First-principles data

Q: What does MACE-MPA-0 (machine-learned potential) give for CaNi2B2 (space group #15)?
A: The heat of formation is -0.38 eV atom⁻¹.

Task: estimate the DFT (LDA) result for CsK2AsO4 (space group #121).
Answer: heat of formation -1.85 eV atom⁻¹

Task: estimate the DFT (PBEsol) result for BaSrS2O8 (space group R-3).
Answer: heat of formation -2.32 eV atom⁻¹

Task: estimate the DFT (PBEsol) result for Cs4KF5 (space group I4).
Answer: heat of formation -2.66 eV atom⁻¹

Task: estimate the PBEsol+D3(BJ) result for ordered In0.5Ga0.5Bi (space group #25) (remark: doubtful: it includes the strain energy of another functional's geometry).
Answer: heat of formation 0.04 eV atom⁻¹

Task: estimate the rev-vdW-DF2 result for NiCoS2 (space group #115).
Answer: heat of formation -0.43 eV atom⁻¹

Q: What does DFT (PBEsol) give for Zr2Co (space group I4/mmm)?
A: The heat of formation is -0.19 eV atom⁻¹.
In the lab, Zr2Co (I4/mcm) shows a formation enthalpy of -79.3 kJ/mol, or -0.274 eV per atom (by direct synthesis calorimetry).

Task: estimate the r2SCAN+rVV10 result for Ge2MnTe4 (space group #12) (remark: doubtful: it includes the strain energy of another functional's geometry).
Answer: heat of formation -0.15 eV atom⁻¹

Task: estimate the rVV10 result for CdSiS3 (space group R-3).
Answer: heat of formation -0.58 eV atom⁻¹

Q: What does DFT (LDA) give for Rh10SnPb (space group #12)?
A: The heat of formation is -0.04 eV atom⁻¹.

Q: What does MS1 give for tetragonal scheelite BVO?
A: The heat of formation is -1.97 eV atom⁻¹.

Task: estimate the SCAN result for LiAgPb2Cl6 (space group R3) (remark: doubtful: it includes the strain energy of another functional's geometry).
Answer: heat of formation -1.32 eV atom⁻¹

Task: estimate the DFT (LDA) result for Hf3Sb2 (space group #166).
Answer: heat of formation -0.39 eV atom⁻¹

Q: What does DFT (PBEsol) give for CaBr4 (space group P-1)?
A: The heat of formation is -1.40 eV atom⁻¹.

Q: What does OFR2 give for ordered Sn0.5Ge0.5Se2 (space group #112) (remark: doubtful: it includes the strain energy of another functional's geometry)?
A: The heat of formation is -0.29 eV atom⁻¹.

Task: estimate the PET-MAD-S 1.6 (machine-learned potential) result for dizirconium carbide (space group #164).
Answer: heat of formation -0.74 eV atom⁻¹

Q: What does optB88-vdW give for Hf4BN3 (space group #221) (remark: doubtful: it includes the strain energy of another functional's geometry)?
A: The heat of formation is -1.86 eV atom⁻¹.

Task: estimate the RPA@r2SCAN result for ordered W0.5Mo0.5Si (space group #187).
Answer: heat of formation -0.13 eV atom⁻¹

Q: What does optB86b-vdW give for ScZrLiZn (space group P4mm) (remark: doubtful: it includes the strain energy of another functional's geometry)?
A: The heat of formation is -0.02 eV atom⁻¹.

Q: What does DFT (LDA) give for Sc6RhP2 (space group P-62m)?
A: The heat of formation is -0.96 eV atom⁻¹.

Task: estimate the PET-OMAD-S (machine-learned potential) result for Cs2Ca2AsBi (space group #99).
Answer: heat of formation -0.81 eV atom⁻¹

Task: estimate the PET-MAD-S 1.6 (machine-learned potential) result for Sr5CaGa4As8 (space group C2).
Answer: heat of formation -1.07 eV atom⁻¹

Task: estimate the SOGGA result for CaMgPd6 (space group #123).
Answer: heat of formation -0.42 eV atom⁻¹

Task: estimate the r2SCAN+D3(BJ)-ATM result for BaSr2CaO4 (space group #123).
Answer: heat of formation -2.94 eV atom⁻¹